Crystal	Case	Theory	Average volume per atom [Å3/atom]	observed
Cu3Au-type MnNi3	+1% uniaxial strain along [111]	MEAM (force field)	11.3	unstrained MnNi3 (Pm-3m): volume 11.60 Å³/atom (diffraction)